Calculated properties

Crystal; Symmetry; System; Functional; ΔEf [eV atom⁻¹]; expt.
CuPbF₄; P4/mbm; -; r²SCAN+rVV10; -2.21; -
W₂MnO₇; R-3; -; r²SCAN+U; -2.12; -
Fe7O9F3; P1; -; r²SCAN+U; -1.87; -
CaW2O7; Cmc21; -; r2SCAN meta-GGA; -2.50; -
GaNa₅O₄; P4₂mc; -; r2SCAN meta-GGA; -1.66; -
NaPS₃; P2₁/m; -; r2SCAN meta-GGA; -0.70; -
Ir₂Pr₇Sb₂P₄; P-3m1; -; r2SCAN meta-GGA; -1.42; -
zinc-blende MgSe; -; -; HSE06+D3; -1.40; MgSe (phase not stated): formation enthalpy -65.2 kcal/mol (298 K)
CaLiN; Pnma; -; r2SCAN meta-GGA; -0.78; formation enthalpy -217 kJ/mol (powder, high-temperature oxide melt drop solution calorimetry)
WSn₂O₃F₄; P-1; no spin; r²SCAN+rVV10; -2.28; -
Heusler AlPt₂Sc; -; -; DFT (PBEsol); -1.11; -
IrCa₂Si; Amm2; -; r2SCAN meta-GGA; -0.64; -